{"compound": "defect chalcopyrite CdAl2Se4", "space_group": "I-4", "method": "PBEsol", "calculated smallest direct gap [eV]": 2.026, "observed": "optical gap 2.95 eV (assuming a direct transition, at room temperature, by optical transmittance and reflectance, on a single crystal)"}
{"compound": "tetragonal PbTiO3", "space_group": "P4mm", "system": "+2.4% biaxial strain in the (001) plane", "method": "PW91+SOC", "remark": "doubtful: it relaxed to a cell whose proportions differ from the given one's by over 8%", "calculated smallest direct gap [eV]": 2.572}
{"compound": "3R-copper aluminum oxide", "method": "PBEsol", "calculated smallest direct gap [eV]": 2.509}
{"compound": "w-boron nitride", "space_group": "P63mc", "system": "+4.5% shear strain between [1-100] and [0001]", "method": "PW91", "calculated smallest direct gap [eV]": 8.255, "observed": "BN (hexagonal (h-BN), P63/mmc): smallest direct gap 6.45 eV (film, doped, 300 K, photocurrent excitation spectroscopy)"}
{"compound": "antifluorite sodium telluride", "system": "at 2 GPa", "method": "HSE06", "calculated smallest direct gap [eV]": 3.132}
{"compound": "Li2O2Pd", "space_group": "Immm", "system": "-2.25% uniaxial strain along [010]", "method": "PBE0@PBE", "calculated smallest direct gap [eV]": 4.449}
{"compound": "ordered Sc0.5In0.5N", "space_group": "P4/mmm", "method": "PBEsol", "calculated smallest direct gap [eV]": 0.952}
{"compound": "ordered Zn0.5Cd0.5Se0.5Te0.5", "space_group": "Pmm2", "method": "PBE", "calculated smallest direct gap [eV]": 0.461}